{"formula": "Al2NiLi", "sg": "Fm-3m, No. 225", "case": "under 8 GPa", "xc": "MS2", "volume [Å3/atom]": 11.7}
{"formula": "PdLi3", "sg": "Pm-3m", "xc": "DFT-PBEsol", "volume [Å3/atom]": 14.2, "experimental value": "PdLi3 (Fm-3m): volume = 14.80 Å³/atom (diffraction)"}
{"formula": "HgSnSe2", "sg": "P4/mmm, No. 123", "case": "under 1.5 GPa", "xc": "DFT-PBE", "volume [Å3/atom]": 25.2}
{"formula": "Bi4GaIn3", "sg": "Pmm2, No. 25", "case": "-1.2% equibiaxial strain in (100)", "xc": "DFT-PBEsol", "volume [Å3/atom]": 28.1}
{"formula": "NbTaAg2O6", "sg": "Amm2, No. 38", "xc": "SevenNet-0 (machine-learned potential)", "volume [Å3/atom]": 18.0}
{"formula": "W5Ta", "sg": "Cmmm, No. 65", "case": "under 3 GPa", "xc": "DFT-PBEsol", "volume [Å3/atom]": 15.8}
{"formula": "Sb3NTe3", "sg": "P-62m", "xc": "PET-OMat-S (machine-learned potential)", "volume [Å3/atom]": 32.4}
{"formula": "Al", "sg": "Fm-3m, No. 225", "xc": "DFT (LDA)", "volume [Å3/atom]": 15.8, "experimental value": "volume = 16.60 Å³/atom (diffraction)"}
{"formula": "Zn2PI", "sg": "P-6m2", "xc": "revPBE", "volume [Å3/atom]": 22.6}
{"formula": "WHf3C4", "sg": "R-3m, No. 166", "case": "-1.2% equibiaxial strain in (11-20)", "xc": "DFT-PBE", "volume [Å3/atom]": 11.7}
{"formula": "inverse spinel Ga2MgO4", "sg": "Imma, No. 74", "xc": "DFT-PBEsol", "volume [Å3/atom]": 10.2}
{"formula": "Zn2SeTe", "sg": "P3m1, No. 156", "case": "under uniaxial strain of +2% in the [0001] direction", "xc": "SevenNet-l3i5 (machine-learned potential)", "volume [Å3/atom]": 27.0}
{"formula": "TaLaPb2O6", "sg": "C2/m, No. 12", "xc": "MACE-MPA-0+D3(BJ) (machine-learned potential)", "volume [Å3/atom]": 15.5}
{"formula": "Si3C2Ge", "sg": "Cm, No. 8", "xc": "PET-OMat-S (machine-learned potential)", "volume [Å3/atom]": 13.3}
{"formula": "ZrHfO4", "sg": "Pc, No. 7", "case": "under 16 GPa", "xc": "DFT-r2SCAN", "volume [Å3/atom]": 10.6}
{"formula": "ilmenite SnMgO3", "xc": "PET-MAD-S 1.6 (machine-learned potential)", "volume [Å3/atom]": 11.3}